SnSe2 (110) surface in I-42d, 22.3 Å thick layer by HSE06@PBE → calculated lowest direct band-gap energy E_dir 1.963 eV; vs experiment: bulk SnSe2 (CdI2 type, P-3m1): smallest direct gap 1.62 eV (single crystal, 300 K, forbidden direct transitions, optical absorption edge)
wurtzite HgS (10-10) surface, 14.7 Å thick layer by hybrid DFT (HSE06) → calculated lowest direct band-gap energy E_dir 1.031 eV; vs experiment: bulk HgS (P3121): band gap 2.1 eV (red form)
trirutile-type MgBi2O6 (100) surface, 9.7 Å thick layer by r2SCAN0 → calculated lowest direct band-gap energy E_dir 2.781 eV; vs experiment: bulk MgBi2O6 (P42/mnm): band gap 1.8 eV (powder, optical band gap)
InAlPAs in P3m1 by r2SCAN+D3(BJ) → calculated lowest direct band-gap energy E_dir 1.752 eV
NaMo3S3 (0001) surface in P6_3/m, 8.9 Å thick layer by DFT-PBE (remark: doubtful: the gap is so narrow that the bands may be crossed or inverted) → calculated lowest direct band-gap energy E_dir 0.131 eV
Ga2Al2SiO8 (001) surface in C2/m, 7.5 Å thick layer by DFT-PBEsol → calculated lowest direct band-gap energy E_dir 1.404 eV
CsAsF6 (11-20) surface in R-3, 7.4 Å thick layer by HSE06@PBE → calculated lowest direct band-gap energy E_dir 8.340 eV
4H-SnS2, nanosheet, 1 ML by PBE0@PBE → calculated lowest direct band-gap energy E_dir 3.385 eV; vs experiment: bulk SnS2 (CdI2 type (C6), P-3m1): smallest direct gap 2.88 eV (direct transition, optical absorption)
ordered Cd0.5Hg0.5S0.5Se0.5 (11-20) surface in R3m, 6.5 Å thick layer by DFT-PBE → calculated lowest direct band-gap energy E_dir 1.162 eV
β-GaAlO3 (100) surface, 5.9 Å thick layer by HSE06@PBE → calculated lowest direct band-gap energy E_dir 4.704 eV; vs experiment: GaAlO3 (alloy, R-3c): band gap 6.45 eV (film, XPS energy-loss onset)
MgCd2Cl6 in P-31m, nanosheet, N = 3 layers by HSE06@PBE → calculated lowest direct band-gap energy E_dir 5.296 eV
ZnSnO3 in C2/m, (100) surface, 19.0 Å film by DFT-PBEsol → calculated lowest direct band-gap energy E_dir 0.498 eV; vs experiment: bulk ZnSnO3 (R-3): band gap 3.7 eV (powder, optical absorption)
corundum-type In2O3 (0001) surface, 7.4 Å thick layer by HSE06@PBE → calculated lowest direct band-gap energy E_dir 2.837 eV; vs experiment: bulk In2O3 (cubic bixbyite, Ia-3): optical gap 3.75 eV
Cd3Se2S (010) surface in Cmc2_1, 7.4 Å thick layer by HSE06@PBE → calculated lowest direct band-gap energy E_dir 2.231 eV
β-Sn3N4 by hybrid DFT (HSE06) → calculated lowest direct band-gap energy E_dir 1.428 eV; vs experiment: Sn3N4 (γ, spinel, Fd-3m): band gap 1.55 eV
Hf3S5Se in R3, nanosheet, N = 2 layers by HSE06@PBE → calculated lowest direct band-gap energy E_dir 2.528 eV; vs experiment: bulk Hf3S5Se (alloy, P-3m1): band gap 1.73 eV (300 K, optical absorption edge)